compound & symmetry & case & method & remark & result & measured \\
\hline
Pb$_2$AsP & Amm2 & - & DFT-PBEsol & - & density of states within about 0.4 eV of the Fermi level 0.398 states/eV per atom & - \\
tetragonal bismuth iron oxide & - & - & TASK & - & largest spin moment on one atom 4.049 μB & BiFeO3 (R3c): ordered moment 3.9 μB (for Fe, give or take 0.2, including the spin that spreads onto neighbouring oxygen, at 5 K, by inelastic neutron scattering, on a single crystal) \\
CoPtSi$_2$ & P2$_1$ & - & WC & - & theoretical band gap 0.0 eV & - \\
Ba$_2$PdTe & R$\bar{3}$m & - & MACE-MPA-0 (machine-learned potential) & - & formation energy -1.1 eV/atom & - \\
α-gallium sesquioxide & R$\bar{3}$c & applied [11$\bar{2}$0]–[1$\bar{1}$00] shear of +6.75% & DFT-PBEsol & - & median energy of the optical transitions 9.355 eV; energy relative to the unstrained cell 14.30 meV/atom; shear stress 6.917 GPa & - \\
RuCu$_2$Al$_3$ & P$\bar{3}$m1 & - & BEEF-vdW & - & bulk modulus 142 GPa & - \\
Ge$_2$SnSSe$_2$ & P$\bar{3}$m1 & - & DFT-r2SCAN & - & volume 23 Å³/atom & - \\
Li$_2$HgSnS$_2$Te$_2$ & Fmm2 & - & DFT-PBEsol & doubtful: it relaxed to a cell whose proportions differ from the given one's by over 8% & hole mass (harmonic mean over directions) 0.661 m_e; median energy of the optical transitions 3.679 eV & - \\
YMnC & P4$_2$/mmc & - & DFT-r2SCAN & not the ground state & net magnetic moment 1.0 μB/atom & - \\
Nb$_8$Ni$_3$Ru & C2/m & - & MS-PBEl & - & density of states within about 0.4 eV of the Fermi level 0.973 states/eV per atom & - \\
corundum-type divanadium trioxide & R$\bar{3}$c & under an applied pressure of 6 GPa & PET-OMat-S (machine-learned potential) & - & volume 10 Å³/atom & V2O3 (R-3c) at ambient pressure: volume 9.86 Å³/atom (diffraction) \\
La$_3$Ru$_2$Sn$_3$ & C2/m & - & DFT-PBEsol & - & lowest optical phonon at the zone centre (negative if imaginary) 42.26 cm⁻¹ & - \\
Zr$_4$TiIn$_5$ & P4/mmm & - & DFT-PBEsol & - & theoretical band gap 0.0 eV & - \\
Ti$_5$VRhNi & Pmm2 & - & PET-OMat-S (machine-learned potential) & - & formation energy -0.3 eV/atom & - \\
hexagonal lanthanum sesquioxide & P$\bar{3}$m1 & (11$\bar{2}$0)-plane biaxial strain: +2%, cell clamped out of plane & DFT-PBEsol & without LO-TO splitting & highest zone-center phonon frequency 424 cm-1 & unstrained La2O3 (P-3m1): highest zone-centre phonon 408 cm⁻¹ (single crystal, Raman spectroscopy) \\
BaLi$_2$Ga & R$\bar{3}$m & - & PET-OMAD-S (machine-learned potential) & - & elastic constant C44 8.85 GPa; Poisson's ratio (Hill average) 0.284; longitudinal speed of sound in a polycrystal 3.148 km/s; transverse speed of sound in a polycrystal 1.727 km/s; elastic Debye temperature 193.9 K & - \\
Ga$_3$AlN$_2$As$_2$ & Pm & - & DFT-r2SCAN & - & mean distance from the As site to its 4 nearest neighbours 2.403 Å & - \\
Hf3Pt2NiAl3 & P-62m & +2.4% uniaxial strain along [0001] & DFT-r2SCAN & - & lattice constant a 6.975 Å; lattice constant c 3.588 Å; density 11.70 g/cm³; mean distance to the nearest neighbour 2.623 Å; shortest distance from Hf to its first shell of neighbours 2.786 Å; longest distance from Hf to its first shell of neighbours 3.078 Å & - \\
Li2CdSiS3Te & Cm & - & PBEsol+D3(BJ) & - & hole mass (harmonic mean over directions) 0.969 m_e & - \\
Pb2ZrTaO6 & Fm-3m & - & SevenNet-l3i5 (machine-learned potential) & - & formation energy -2.2 eV/atom & - \\
Ba$_5$SrTi$_4$O$_{14}$ & Amm2 & uniaxially strained by +0.5% along [001] & DFT-r2SCAN & - & energy relative to the unstrained cell 0.122 meV/atom; uniaxial stress, positive in tension 0.815 GPa & - \\
CrCo$_2$PdN & P4/mmm & - & PBEsol+SOC & - & net magnetic moment 0.8 μB/atom & - \\
Ba$_2$Mg$_4$PdPt & Pm & - & DFT-r2SCAN & - & formation energy -0.5 eV/atom & - \\
Sr2MoRhO6 & R-3 & - & DFT-PBEsol & - & volume 12 Å³/atom & - \\